Compound; Space group; measured; Theory; Bulk modulus [GPa]
Sr-Zn-In compound Sr₂Zn₂In; #15; -; DFT (r2SCAN); 36
calcium iron nitride Ca₂FeN₂; #12; -; DFT (r2SCAN); 80
Tm-Zn-Al compound TmZnAl; #194; -; DFT (r2SCAN); 80
bismuth iridium oxide Bi₅Ir₂O₁₂; #12; -; DFT (r2SCAN); 120
La-Ag-Al compound LaAgAl₂; #63; -; DFT (r2SCAN); 73
barium calcium titanium oxide BaCa₂Ti₂O₇; #139; -; DFT (r2SCAN); 160
Cu₂CdGeTe₃Se; #8; -; DFT (r2SCAN); 54
C2/c iron(II) metasilicate clinopyroxene; -; bulk modulus 113 GPa (clinoferrosilite, C2/c, single crystal, isothermal, third-order Birch-Murnaghan fit, high-pressure phase extrapolated to zero pressure, high-pressure single-crystal XRD); r2SCAN+U; 83
Nb2PdBe3; P63/mmc; -; DFT (r2SCAN); 173
CuAlTeS; #9; -; DFT (r2SCAN); 69
Sb2Se3; P-3m1; Sb2Se3 (Pnma): bulk modulus 30 GPa (powder, pressure-volume equation of state); r2SCAN+rVV10; 35
GeSiS₄; #14; -; DFT (r2SCAN); 9
Nb-Pt-Cu compound NbPt₂Cu; #59; -; DFT (r2SCAN); 242
Nb-Ni-Sn compound Nb₄NiSn₂; #140; -; DFT (r2SCAN); 115
MnFe₇(AsO₄)₈; #6; -; r2SCAN+U; 60
La-Ir-Pb compound La₅IrPb₂; #55; -; r2SCAN+rVV10; 48